Y2Rh (space group Fm-3m); TM; volume 25.8 Å³/atom
LuScIn4S8 (space group #12); DFT-r2SCAN; volume 23.9 Å³/atom
InGeAsS (space group #156); HSE06+D3(BJ); volume 24.0 Å³/atom
In2SeCl4 (space group #139); MACE-MPA-0 (machine-learned potential); volume 32.2 Å³/atom
RbNaZn2As2 (space group P4mm); DFT-PBEsol; volume 23.9 Å³/atom
YCu4Zn2 (space group #139); GAM; volume 15.7 Å³/atom
BaSr2Bi2 (space group #164); DFT-PBEsol; volume 41.1 Å³/atom
Ti2RuMoN2 (space group #44); DFT-HSE06; volume 11.4 Å³/atom
Zr6CdAg (space group Pm-3); DFT (LDA); volume 20.3 Å³/atom
Y2InSbTe6 (space group #8); r2SCAN+D3(BJ); volume 33.9 Å³/atom
In6WO12 (space group #148); SevenNet-0 (machine-learned potential); volume 12.9 Å³/atom; vs experiment: volume = 12.19 Å³/atom (diffraction)
AcScTeO6 (space group #149), -2% uniaxial strain parallel to [0001]; revTPSS; volume 14.8 Å³/atom
B2 YCd; vdW-DF2; volume 27.5 Å³/atom; vs experiment: volume = 25.72 Å³/atom (diffraction)
BeAg2GeS4 (space group #82); PET-MAD-S 1.6 (machine-learned potential); volume 19.8 Å³/atom
PtSeTe (space group #164), -2.25% uniaxial strain parallel to [1-100]; HSE06+D3(BJ); volume 20.8 Å³/atom
In2AlAs2Sb (space group #156); r2SCAN+SOC; volume 28.7 Å³/atom
MgCd3Hg2S6 (space group P3m1), +0.8% uniaxial strain along [11-20]; SevenNet-l3i5+D3(BJ) (machine-learned potential); volume 25.1 Å³/atom
SrHN (space group #63); DFT-PBEsol; volume 14.6 Å³/atom
MgGa2SiO6 (space group #87); SevenNet-0 (machine-learned potential); volume 10.0 Å³/atom
KTlTe2 (space group I4/mcm); PET-OMAD-S+D3(BJ) (machine-learned potential); volume 30.8 Å³/atom
NaLiZnS2 (space group P3m1); LDA+U; volume 16.8 Å³/atom
Ta2CSe2 (space group R-3m); rVV10; volume 17.9 Å³/atom
MgCdSi2P4 (space group I-4); r2SCAN+rVV10; volume 20.8 Å³/atom
ordered Al0.5Ga0.5N (space group #160), (0001) in-plane biaxial strain of +1.6%; PET-OMAD-S+D3(BJ) (machine-learned potential); volume 11.0 Å³/atom